Computed values

With HSE06 hybrid DFT, we obtain for full-Heusler MnPd2Ge a volume of 15.0 Å³ per atom.
With DFT-LDA, we obtain for Au2InSnSb2 (R3m, No. 160) a density of states within about 0.2 eV of the Fermi level of 0.447 states/eV per atom.
Calculations on LaRuBN (P4/nmm, No. 129) with MACE-MPA-0 (machine-learned potential) yield an elastic constant C44 of 38.07 GPa, a Poisson's ratio (Hill average) of 0.346, a longitudinal speed of sound in a polycrystal of 4.720 km/s, a transverse speed of sound in a polycrystal of 2.287 km/s and an elastic Debye temperature of 316.9 K.
With r2SCAN0, we obtain for RbCu3S2 (C2/m, No. 12) a computed smallest direct gap of 2.539 eV.
When unstrained AlPS4 (P222) is measured, the volume is 23.99 Å³/atom (diffraction). With r2SCAN meta-GGA, we obtain for AlPS4 (I-4) (-1% biaxial strain in the (001) plane) a volume of 22.5 Å³ per atom.
Calculations on Mg3CdSSeTe2 (Cm) (at 4 GPa) with DFT (PBEsol) yield a computed smallest direct gap of 1.651 eV.
Calculations on Zr2Al (I4/mcm, No. 140) with HSE06 hybrid DFT yield a volume of 21.0 Å³ per atom.
With SevenNet-0 (machine-learned potential), we obtain for Hf3C2F (P-3m1, No. 164) a volume of 12.3 Å³ per atom.
Calculations on hcp Pb (P63/mmc) (started as C2/m) with BEEF-vdW yield a density of states within about 0.2 eV of the Fermi level of 0.608 states/eV per atom and a mean Fermi velocity of 10.59 10⁵ m/s.
With HSE06 hybrid DFT, we obtain for As2TlO4F (C2/m, No. 12) a computed smallest direct gap of 2.375 eV.
Calculations on K2NaAs (F-43m, No. 216) with r2SCAN meta-GGA yield a volume of 28.5 Å³ per atom.
With BEEF-vdW, we obtain for Zn3STe2 (Imm2) (remark: doubtful) a hole mass (harmonic mean over directions) of 0.212 m_e.
With WC, we obtain for MgHgS2 (R-3m, No. 166) a formation energy of -0.80 eV per atom.
Calculations on Sr5MgO6 (C2/m, No. 12) with r2SCAN+D3(BJ)-ATM yield a lowest optical phonon at the zone centre (negative if imaginary) of -74.05 cm⁻¹, a mean electronic relative permittivity of 3.535 and a long-wavelength refractive index (mean over directions) of 1.880.
Calculations on Ir3WO8 (Immm, No. 71) with TM (remark: doubtful) yield a formation energy of -1.09 eV per atom.
Calculations on B2 CoGa with r2SCAN+SOC yield a density of states within about 0.2 eV of the Fermi level of 0.628 states/eV per atom.
With DFT (PBEsol), we obtain for K2LiAlH6 (Fm-3m) (+0.8% biaxial strain in the (001) plane) a static dielectric constant of 9.2.
Calculations on Sc3Ru2Cd (P4/mmm, No. 123) with SG4 yield a lowest optical phonon at the zone centre (negative if imaginary) of 81.92 cm⁻¹.
With PET-OMat-S (machine-learned potential), we obtain for WPdCo (Cmcm, No. 63) a formation energy of -0.04 eV per atom.
With rev-vdW-DF2, we obtain for MgSc2SiO6 (R-3, No. 148) a computed smallest direct gap of 4.692 eV.
Calculations on α-strontium metasilicate (C2/c, No. 15) (-0.8% biaxial strain in the (100) plane) with rigid-ion Morse (force field) yield a lowest optical phonon at the zone centre (negative if imaginary) of 67.15 cm⁻¹.
Experiment gives Rh (Fm-3m) a bulk modulus of 276 GPa (fcc, 298 K, annealed). With DFT (PBEsol), we obtain for rhodium metal a bulk modulus of 297 GPa.
Calculations on ZnAgCl3 (P-31m) with HSE06 hybrid DFT yield a computed band gap of 3.97 eV.
Calculations on Mg2CdZnSe4 (R3m, No. 160) with SevenNet-l3i5 (machine-learned potential) yield an elastic constant C44 of 14.73 GPa, a Poisson's ratio (Hill average) of 0.336, a longitudinal speed of sound in a polycrystal of 4.062 km/s, a transverse speed of sound in a polycrystal of 2.020 km/s and an elastic Debye temperature of 225.1 K.